Calculated properties

orthorhombic lanthanum scandate by r²SCAN -> Wulff shape elongation 1.02, equilibrium crystal shape (ECS) flatness 1.02, proportion of the equilibrium particle surface occupied by the dominant facet type 59 %, area-weighted mean surface energy from the Wulff construction 1.28 J/m^2, formation energy E_f of 5 nm NPs -3.696 eV atom⁻¹, ECS sphericity 0.932
tetragonal ordered Sn0.5Ge0.5O2 (No. 109) by r²SCAN -> ΔH_f -1.79 eV atom⁻¹
Ga2Te3 (Cc), (110) surface by r²SCAN+rVV10 (remark: may be polar) -> γ_surf 0.54 J/m^2
monoclinic thallium titanium oxide Tl2Ti2O5 (No. 12) by HSE06 -> cell volume per atom 16.4 Å3/atom
monoclinic Ag2HgGeS4 (No. 7), neutral Ag vacancy by r²SCAN+rVV10 -> change in total cell magnetization due to one vacancy 0.00 μB
rhombohedral Ba2Sr(AsO4)2 (No. 166) by DD-RSH-CAM with spin-orbit coupling -> calculated energy by which the lowest direct gap exceeds the band gap with the DD-RSH-CAM functional 0.22 eV
monoclinic strontium cobalt ruthenium oxide SrCoRuO5 (No. 14) by r²SCAN -> cell volume per atom 12.2 Å3/atom
cubic calcium palladium antimonide Ca2Pd6Sb (No. 225), (3 3 1) surface plane by r²SCAN -> γ_surf 1.11 J/m^2
rhombohedral magnesium metagermanate (MgGeO3) (No. 161) by G0W0 with the Bethe-Salpeter equation (from r²SCAN) (remark: estimated for the indirect exciton, with the direct one at 5.22 eV) -> calculated G0W0+BSE optical gap 5.15 eV; vs experiment: MgGeO3 (Pbca): optical gap 5.68 eV (polycrystal, 295 K, diffuse reflectance)
hexagonal yttrium platinum phosphide YPtP (No. 187) by r²SCAN -> magnetic moment per atom 0.00 μB/atom
tetragonal tungsten ruthenium silicide WRu3Si2 (No. 123), neutral W vacancy by r²SCAN -> change in total cell magnetization due to one vacancy 0.00 μB
orthorhombic Ca3Ni6Sb4As2 (No. 71) by r²SCAN -> theoretical density 6.52 g/cm^3, formation energy ΔE_cp relative to the most competing phases 33 meV per atom, crystal binding energy relative to isolated atoms 3.93 eV atom⁻¹, total density of states (TDOS) at E_F 0.48 per eV per atom
orthorhombic Ge2N3H (No. 36) by the study of doping limits (r²SCAN, against HSE06's band edges) -> n-type pinning energy below the CBM 0.44 eV, p-type doping limit above the VBM 1.96 eV, lower of the two doping limits, each measured into the gap from its band edge 0.44 eV
Sr7PbTa32O88 (P312) by HSE06 -> calculated band gap E_g 4.45 eV
HfReSi (P-62m), (10-10) surface by the study of adsorption in HSE06 (starting from r²SCAN's structures) -> H adsorption energy (HSE06) -1.277 eV
hexagonal Tc3Pd intermetallic (No. 194), (21-30) surface plane by r²SCAN -> workfunction 4.50 eV
tetragonal Ba8Ag7InTe8F8 (No. 119), (1 0 2) surface plane by r²SCAN+rVV10 -> γ_surf 0.45 J/m^2
PtBiSb (P213), (100) surface by r²SCAN+rVV10 -> workfunction 4.54 eV
SmCu2Sn2 (P4/nmm) by r²SCAN -> theoretical density 8.32 g/cm^3, formation energy ΔE_cp relative to the most competing phases 4 meV per atom, total density of states (TDOS) at E_F 0.31 per eV per atom
Sr2MgP2 (Cmc21) by HSE06 -> calculated band gap E_g 1.98 eV
orthorhombic CuHgSI (No. 33) by r²SCAN -> shear modulus of elasticity 13 GPa, Young's modulus of elasticity 34 GPa
MgNi2O4 (I41/amd) by r²SCAN+U+rVV10 -> calculated band gap E_g 0.22 eV
cubic lanthanum aluminum oxide La3Al5O12 (No. 230), interstitial Te atom by the study of a defect (r²SCAN, against HSE06's band edges) -> ΔH_f of the defect at E_F = E_VBM + E_g/2 in its most favorable growth limit 6.47 eV, formation energy of the interstitial with the Fermi level at midgap, referenced to the pure element 6.47 eV
tetragonal calcium copper germanide CaCu6Ge2 (No. 123) by r²SCAN -> ΔH_f -0.18 eV atom⁻¹
monoclinic AgCrP2Se6 (No. 5) by r²SCAN+rVV10 (remark: the magnetic order is undecided) -> magnetic moment per atom 0.30 μB/atom
SnGeS4 (I-4) by HSE06 -> calculated minimum direct energy gap 3.23 eV, calculated SOC-corrected band gap 3.22 eV
tetragonal Hf3GeO8 (No. 121) by r²SCAN -> STH level depth 1.52 eV, self-trapped hole (STH) binding energy 0.486 eV
Mn4Co5Ga (P4/mmm), (001) surface by r²SCAN -> γ_surf 2.01 J/m^2
orthorhombic Cu2NiTeO6 (No. 24) by r²SCAN+U -> maximum local moment m_max 1.68 μB, magnetization 0.11 T, lowest energy among non-FM spin configurations, referenced to FM -15 meV per magnetic atom
orthorhombic La7In3 intermetallic (No. 65) by r²SCAN+rVV10 (remark: the magnetic order is undecided) -> maximum local moment m_max 0.05 μB, magnetization 0.02 T, absolute DOS spin polarization at E_F 5 %, lowest energy among non-FM spin configurations, referenced to FM 1 meV per magnetic atom
KBiP2S6 (P21), (101) surface by r²SCAN+rVV10 -> ionization potential 5.78 eV
MoAlB MAB phase by r²SCAN -> cell volume per atom 11.6 Å3/atom; vs experiment: volume 11.61 Å³/atom (diffraction)